Compound, Symmetry, System, Method, Remark, Result, experiment
Ca₃FeNb₂O₉, P3̄m1, -, PBEsol, -, atomic volume 12 Å³/atom, -
MgVO3, Cmcm, -3% biaxial strain in the (010) plane, r2SCAN, -, a-axis lattice constant 5.090 Å; b 10.37 Å; c lattice constant 5.069 Å; crystal density 3.061 g/cm3; avg. NN distance r_NN 1.818 Å; shortest O–X distance (X in the first shell) 1.664 Å, -
Cd₂Zn₃Se₃Te₂, R3m, at 1 gigapascals, HSE06, -, volume change -1.892 %, -
TiNiCo₆, P4/mmm, "P4/mmm ordering, 67% unlike pairs", PBEsol, -, ΔE vs. Fm3̄m order -13.46 meV/atom, -
Hf₄MoSi₃, I4/mcm, -, r2SCAN, -, electronic DOS in a window of about ±0.4 eV centered on the Fermi energy 0.486 states/eV per atom, -
NbSiC₂, P3m1, -, vdW-DF-cx, -, electronic DOS in a window of about ±0.4 eV centered on the Fermi energy 0.352 states/eV per atom, -
Hf₂Zr₂S₇Se, P3m1, +1% strain applied along the [0001] axis, HSE12, -, calculated minimum vertical band gap 2.143 eV, -
MoPtPdSi₃, P4mm, at 20 gigapascals, PBEsol, -, electronic DOS in a window of about ±0.2 eV centered on the Fermi energy 0.620 states/eV per atom, -
FePt, Pm3̄m, -, SCAN+rVV10, not the ground state, atomic volume 14 Å³/atom, FePt (P4/mmm): volume 13.70 Å³/atom (diffraction)
Pd₄AuCuSn₂, Pmmm, "-4.5% (001) biaxial strain, out-of-plane dimension fixed", r2SCAN, -, avg. NN distance r_NN 2.687 Å; shortest Sn–X distance (X in the first shell) 2.689 Å; distance from Sn to its farthest first-shell neighbor 2.874 Å, -
Nb₂Co₃Cu, R3̄m, +2% biaxial strain parallel to (101̄0), MVS, -, electronic DOS in a window of about ±0.2 eV centered on the Fermi energy 1.419 states/eV per atom, -
Sn2SiSe3S, Cm, Cm order with 39% unlike pairs, MACE-MPA-0 (machine-learned potential), -, atomic volume 32 Å³/atom, -
NiZn2O4, Imma, -1.5% biaxial strain in the (010) plane, SevenNet-0 (machine-learned potential), -, E(ε) − E(0) 3.264 meV/atom; direction-averaged in-plane stress σ_ip (positive for tension) -3.306 GPa, -
Pt₃In, I4/mmm, "+2.4% strain along [110], no Poisson relaxation", HSE03, -, electronic DOS in a window of about ±0.2 eV centered on the Fermi energy 0.644 states/eV per atom; mean carrier speed at the Fermi energy 4.518 10⁵ m/s; E(ε) − E(0) 7.588 meV/atom; axial stress under uniaxial loading (tensile positive) 5.851 GPa, -
MnGe₃SSe₃, Cm, -, TPSSh, not the ground state, magnetic moment 0.6 μB per atom, -
In2PSb, P-4m2, at 4.5 GPa, HSE06, -, calculated bandgap energy 0.0 eV, -